Simulation summary

| Crystal | Space group | System | Method | Result | measured |
|---|---|---|---|---|---|
| CuBiSCl2 | Cmcm | +2% uniaxial strain along [100] | PBE+D3(BJ) | lattice constant a 4.094 Å; lattice constant b 12.39 Å; lattice constant c 8.431 Å; density 5.831 g/cm³; mean distance to the nearest neighbour 2.552 Å; shortest distance from Bi to its first shell of neighbours 2.713 Å | CuBiSCl2 (Cmcm): a = 3.969, b = 12.786, c = 8.597 Å (diffraction, on the paper's own axes) |
| Cu3AsS4 | Pmn21 | +0.5% biaxial strain in the (001) plane | PBE+D3 | calculated band gap 0.00 eV | unstrained Cu3AsS4 (enargite, Pmn21): band gap 1.3 eV |